{"formula": "Mo3Ru5(11-20) surface", "sg": "P-6m2", "case": "film thickness 5.5 Å", "xc": "HISS", "calculated energy band gap [eV]": 0.00}
{"formula": "Nb", "case": "(001) film, about 14 Å thick, with Ta for the outermost Nb", "xc": "HSE06", "calculated energy band gap [eV]": 0.00}
{"formula": "CaRhP(1 1 0) surface", "sg": "I41md", "case": "film thickness 10.2 Å", "xc": "r2SCAN", "calculated energy band gap [eV]": 0.00}
{"formula": "CaMgAu4In2", "sg": "R-3m", "case": "(11-20) surface, 11.9 Å film", "xc": "HSE06", "calculated energy band gap [eV]": 0.00}
{"formula": "Zr2TiN(10-10) surface", "sg": "P63/mmc", "case": "film thickness 11.0 Å", "xc": "HSE06", "calculated energy band gap [eV]": 0.00}
{"formula": "YB6", "sg": "Pm-3m", "case": "(110) surface, 14.4 Å film", "xc": "HSE06", "calculated energy band gap [eV]": 0.00}
{"formula": "Ba2CaWO6", "sg": "C2/m", "case": "(010) surface, 11.8 Å film", "xc": "PBEsol", "calculated energy band gap [eV]": 2.86, "experimental value": "bulk Ba2CaWO6 (I4/m): band gap 3.6 eV (powder, diffuse reflectance)"}
{"formula": "Ti3MoIr(0 0 1) surface", "sg": "Cmcm", "case": "film thickness 8.8 Å", "xc": "r²SCAN+SOC", "calculated energy band gap [eV]": 0.00}
{"formula": "NiCu2Al2(0 1 0) surface", "sg": "Cm", "case": "film thickness 3.5 Å", "xc": "PBEsol", "calculated energy band gap [eV]": 0.00}
{"formula": "Ir3Co", "sg": "I4/mmm", "case": "(100) surface, 7.5 Å film", "xc": "mBEEF", "calculated energy band gap [eV]": 0.00}
{"formula": "Co2Cu5Al", "sg": "Pmm2", "xc": "LDA", "calculated energy band gap [eV]": 0.00}
{"formula": "Mn2Pd3Ag5Au", "sg": "Cm", "xc": "HSE06", "calculated energy band gap [eV]": 0.00}
{"formula": "MoNi2Al(1 1 0) surface", "sg": "P4/mmm", "case": "film thickness 7.6 Å", "xc": "WC", "calculated energy band gap [eV]": 0.00}
{"formula": "SrCaSb(1 0 0) surface", "sg": "I4/mmm", "case": "film thickness 4.8 Å", "xc": "HSE12s", "calculated energy band gap [eV]": 0.40}
{"formula": "ordered Sn0.5Ge0.5SSe0.5Te0.5", "sg": "P1", "xc": "LDA", "calculated energy band gap [eV]": 0.00}
{"formula": "Ca2CuO3", "sg": "Immm", "case": "(100) surface, 9.7 Å film", "xc": "HSE06", "calculated energy band gap [eV]": 0.00, "experimental value": "bulk Ca2CuO3 (Immm): band gap 1.7 eV (electron spectroscopy)"}
{"formula": "WCo5(10-10) surface", "sg": "P-62m", "case": "film thickness 7.5 Å", "xc": "PBEsol+DMFT", "calculated energy band gap [eV]": 0.00}
{"formula": "MgYAl", "sg": "P-62m", "case": "(10-10) surface, 6.3 Å film", "xc": "r²SCAN+SOC", "calculated energy band gap [eV]": 0.00}
{"formula": "TaSn2(1 0 0) surface", "sg": "Fddd", "case": "film thickness 4.2 Å", "xc": "HSE06", "calculated energy band gap [eV]": 0.00}
{"formula": "rhodium monoarsenide (RhAs)", "sg": "Pnma", "case": "(1 0 0) slab, film thickness 5.6 Å", "xc": "TM", "calculated energy band gap [eV]": 0.00, "experimental value": "bulk RhAs (B31, Pnma): band gap 0 eV (a metal, no gap)"}
{"formula": "RhPt4", "case": "thin film exposing the (110) face, approx. thickness: 9 Å, orientation: {210} (parent cubic basis), substitution: Pd for outermost Pt", "xc": "HSE06", "calculated energy band gap [eV]": 0.00}
{"formula": "SnReS4", "sg": "Cm", "xc": "HSE06+D3(BJ)", "remark": "doubtful: the cells may differ in a second way, such as a distortion that only some of them made, so their differences needn't come from the stated change", "calculated energy band gap [eV]": 0.00}
{"formula": "LaY3Hf4O14", "sg": "R-3m", "xc": "HSE06", "calculated energy band gap [eV]": 5.22}
{"formula": "Ti3Mo2Pt", "sg": "P4/mmm", "case": "(110) surface, 6.7 Å film", "xc": "HSE06", "calculated energy band gap [eV]": 0.00}
{"formula": "NiTa2O6", "sg": "P42/mnm", "case": "(001) surface, 18.0 Å film", "xc": "WC", "calculated energy band gap [eV]": 0.28}
{"formula": "CaPb2SnTe3S", "sg": "Pm", "xc": "HSE06", "calculated energy band gap [eV]": 1.08}
{"formula": "ScTiNi2(1 1 0) surface", "sg": "P4/mmm", "case": "film thickness 4.3 Å", "xc": "PBEsol", "calculated energy band gap [eV]": 0.00}
{"formula": "Ti8C3N2", "sg": "C2/m", "xc": "r²SCAN+D3(BJ)-ATM", "calculated energy band gap [eV]": 0.00}
{"formula": "ordered Mg0.8Zn0.2S0.2Te0.8", "sg": "P1", "xc": "HSE06", "calculated energy band gap [eV]": 3.04}
{"formula": "ZrSn2S6", "sg": "P-31m", "xc": "GW (G0W0@PBE)", "calculated energy band gap [eV]": 1.61}
{"formula": "Ti3InN", "sg": "R-3m", "xc": "vdW-DF-cx", "calculated energy band gap [eV]": 0.00}
{"formula": "Ca2CdSb2(1 0 0) surface", "sg": "Cmc21", "case": "film thickness 9.2 Å", "xc": "HSE06", "calculated energy band gap [eV]": 1.11}